At the WC level, Rb₂TaSI₅ in #107 shows a calculated direct band gap of 0.888 eV.
At the SevenNet-l3i5 (machine-learned potential) level, MgHfO₃ in #161 shows a max. Γ phonon freq. (computed cell) of 724.1 1/cm.
According to r2SCAN+D3(BJ), Sn₃TeSe₈ in #166 (+2.25% [112̄0]/[0001] shear strain) (remark: without LO-TO splitting) has a highest-frequency Γ mode without LO–TO splitting of 249 1/cm.
At the DFT-LDA level, Zr₂N₂O in #139 shows a formation energy per atom of -2.45 eV/atom.
According to HSE, Ga2AlNAs2 in P3m1 has a bulk modulus K of 88 GPa.
According to r²SCAN, InGa₂AlO₆ in #148 ((0001) plane strained biaxially by +1.5%) has a lowest zone-centre optic mode frequency (negative when imaginary) of 116.8 1/cm, an average ε_∞ of 3.804, a static refractive index n(0) averaged over directions of 1.950 and a Δn (n_e − n_o) of -0.172.
At the r²SCAN level, KNbS₂ in #194 shows a lattice constant a of 3.461 angstrom, a cell parameter along the c axis of 15.54 angstrom, a density of 4.039 g/cm3 and an avg. NN distance r_NN of 2.661 angstrom. In experiments on KNbS2 (P63/mmc), a = 3.345, c = 16.22 Å.
At the HSE level, AcY₂Tl₃Te₆ in #12 shows a density of 6.700 g/cm3, an avg. NN distance r_NN of 3.203 angstrom, a lattice constant a of 7.918 angstrom, a b of 13.69 angstrom, a cell parameter along the c axis of 8.573 angstrom and an angle β between the conventional lattice vectors a and c of 107.9 °.
According to mBEEF, HfSiO4 in I41/amd has a mean atomic volume of 10.6 Å^3/atom. As measured, it has a volume of 10.73 Å³/atom (diffraction).
According to r2SCAN+D3(BJ), HfSnSe4 in P-1 has a lattice constant a of 3.777 angstrom, a b of 6.647 angstrom, a cell parameter along the c axis of 7.240 angstrom, a density of 6.521 g/cm3, an avg. NN distance r_NN of 2.680 angstrom and a Hf–neighbour distance averaged over the 6 closest atoms of 2.683 angstrom.
At the r²SCAN level, LaHf₂Al₄ in #139 shows a formation energy per atom of -0.39 eV/atom.
At the PET-OMAD-S (machine-learned potential) level, Sr4Zn in I4/m shows a formation energy per atom of -0.03 eV/atom.